formula, symmetry, case, measured, theory, remark, calculated bandgap energy [eV]
monoclinic GaIn3TeSe3, No. 8, "+2% strain along [001], no Poisson relaxation", -, HSE06@PBE, -, 0.70
Zr3Ag3Hg2, Pmm2, at 8 GPa, -, WC, -, 0.00
fergusonite NbYO4, -, -, optical gap 4.4 eV (luminescence excitation spectrum), PBE0@PBE, -, 6.36
monoclinic Sn2GeSiO8, No. 5, under biaxial strain of +1.5% in the (100) plane, -, GGA-PBE, -, 2.78
monoclinic BaTiO3 (barium titanium oxide), No. 6, -, BaTiO3 (P4mm): band gap 3.3 eV (n-type), GGA-PBE, -, 2.40
trigonal WSSe, No. 164, under biaxial strain of -1% in the (0001) plane, "WSSe (P3m1): optical gap 1.89 eV (film, 1 layer, 4 K, reflectance contrast and photoluminescence)", GFN1-xTB (tight binding), -, 0.46
omeiite (OsAs2), No. 58, -, "optical gap 0.9 eV (at 300 K, by optical reflection, on a polycrystal)", HSE06@PBE, -, 1.23
orthorhombic intermetallic Zn2Pd3, No. 69, -, -, GGA-PBE, doubtful: it relaxed to a cell whose proportions differ from the given one's by over 8%, 0.00
PdCoSi4, R-3m, at 16 GPa, -, GGA-PBEsol, -, 0.00
orthorhombic Pb2Cs2Cl3I3, No. 25, -, -, GGA-PBEsol, -, 1.82
orthorhombic MnSe (manganese selenide), No. 26, uniaxially strained by -1% along [100], "unstrained MnSe (NaCl type, Fm-3m): band gap 2.5 eV", GGA-PBE, -, 1.32
orthorhombic MgSnO2 (magnesium tin oxide), No. 31, lattice fixed to that of MgZnO2, -, HSE06 hybrid DFT, -, 1.37
ZrTiSe4, -, sheet, -, PBE+SOC, -, 0.00
Al2CTe, R3m, -3% uniaxial strain along [1-100], -, GGA-PBE, -, 0.00
W2S3Se, -, freestanding sheet, -, WC, -, 1.84
monoclinic Cd4S2SeTe, No. 8, -, -, HSE06@PBE, -, 1.18